DFT results

Task: estimate the TM result for PdAl2 (Fm-3m).
Answer: average DOS within approximately ±0.4 eV of the Fermi level 0.402 states/eV per atom

Q: What does r2SCAN+rVV10 give for a (010)-oriented NiAuSn2 surface (Pmmn) (9.0 Å film)?
A: The electron work function is 4.61 eV.

Task: estimate the r2SCAN meta-GGA result for the (100) surface of IrSi (P21/c) (8.4 Å film).
Answer: specific surface energy 1.75 J m-2

Q: What does HSE06 hybrid DFT give for the (100) surface of Ti3AuAl2 (Cmmm) (3.9 Å film)?
A: The theoretical band-gap energy is 0.00 eV.

Q: What does r2SCAN meta-GGA give for a (11-20)-oriented La3P2S surface (P-3m1) (10.5 Å film)?
A: The average DOS within approximately ±0.2 eV of the Fermi level is 0.235 states/eV per atom.

Q: What does DFT (PBEsol) give for Na3TeH (Pm-3m)?
A: The atomic volume is 20.8 Å^3/atom.

Q: What does DFT (PBEsol) give for a (100)-oriented Y2Rh2Zn surface (C2/c) (9.5 Å film)?
A: The specific surface energy is 1.48 J m-2.

Task: estimate the HSE12s result for Cs2NiAs2 (C2/c) (remark: doubtful: the step to a band edge, which was taken from another method's bands, may not hold here).
Answer: theoretical largest spacing between adjacent energy levels near the Fermi level 1.888 eV and theoretical energy gap between occupied and unoccupied states 1.888 eV

Task: estimate the BEEF-vdW result for substitutional Ge on the Sn site in 2H-SnS2 (1 in 9) (remark: doubtful: it includes the strain energy of another functional's geometry).
Answer: substitutional energy 0.79 eV

Task: estimate the vdW-DF2 result for a (110)-oriented La5CS4 surface (I4/m) (12.9 Å film) (remark: doubtful: it includes the strain energy of another functional's geometry).
Answer: specific surface energy 0.81 J m-2

Task: estimate the DFT-LDA result for a (100) film of Sc6CN2 (about 14 Å thick (on the ordered crystal's own axes), with Al for the outermost Sc).
Answer: electron work function 4.19 eV

Task: estimate the HSE12 result for a (100)-oriented InAlAsSb surface (Pmn2_1) (6.5 Å film).
Answer: ionization energy 5.70 eV

Task: estimate the r2SCAN+rVV10 result for substitutional Nb on the Ge site in kesterite Cu2ZnGeTe4 (1 in 4) (remark: doubtful: it includes the strain energy of another functional's geometry).
Answer: substitutional energy 0.33 eV

Q: What does PBEsol+D3(BJ) give for substitutional Al on the Hg site (site 3 of 3) in Cd3Hg3S5Te (P3m1) (1 in 9) (remark: doubtful)?
A: The total spin magnetic moment of the cell is 0.000 μB and the largest local magnetic moment (spin contribution) is 0.000 μB.

In experiments on Ta (P-421m), the volume is 18.41 Å³/atom (diffraction).
Task: estimate the r2SCAN meta-GGA result for Ta (Fd-3m).
Answer: atomic volume 18.6 Å^3/atom

Q: What does PBEsol+DMFT give for W4Ni9 (R-3m)?
A: The largest paramagnetic-state d-shell local moment at long times is 0.150 μB and the instantaneous d-shell moment (maximum over sites) is 1.057 μB.